First-principles data

compound; space group; system; experimental value; theory; remark; result
In2GaAlP4; P-4m2; -1% (001) biaxial strain; -; PET-OMat-S (machine-learned potential); -; volume 23.2 Å³/atom
Ge2SbAsTe5; P3m1; +0.5% (0001) biaxial strain; -; rev-vdW-DF2; -; "lattice constant a 4.233 Å; lattice constant c 16.81 Å; density 6.237 g/cm³; mean distance to the nearest neighbour 2.963 Å; shortest distance from Ge to its first shell of neighbours 2.968 Å; longest distance from Ge to its first shell of neighbours 3.017 Å"
CuIn; R-3m; -; -; PBE; doubtful; mean Fermi velocity 10.43 10⁵ m/s
silica (SiO2); C2/c; -3% uniaxial deformation along [001]; -; non-SCC DFTB (tight binding); -; "energy relative to the unstrained cell 1.474 meV/atom; uniaxial stress, positive in tension -1.106 GPa"
MgZnO2; R-3m; -; -; PBE; -; static dielectric constant 18.2
AgInPBr; P2/m; -; -; LDA; -; calculated band gap 0.00 eV
wurtzite zinc telluride; -; -; ZnTe (F-43m): electron mass = 0.13 m_e; PBE+SOC; -; mean electron effective mass 0.08 m_e
Fe5AgF12; Cmmm; -; -; PBE+U; -; net magnetic moment 0.28 μB/atom
TiTaCu2; Fm-3m; -; -; r2SCAN; -; volume 14.6 Å³/atom
diamond cubic silicon; -; -; band gap = 1.12 eV (diamond cubic, 300 K, absorptance spectroscopy with Tauc analysis); GFN1-xTB (tight binding); -; calculated band gap 0.59 eV
BaIn2Al2; Imm2; +2.4% biaxial strain in the (001) plane; -; PBEsol; -; "density of states within about 0.2 eV of the Fermi level 0.324 states/eV per atom; energy relative to the unstrained cell 6.833 meV/atom; mean in-plane stress, positive in tension 1.574 GPa"
HfMn; Pm-3m; -; -; PBE; -; volume 15.9 Å³/atom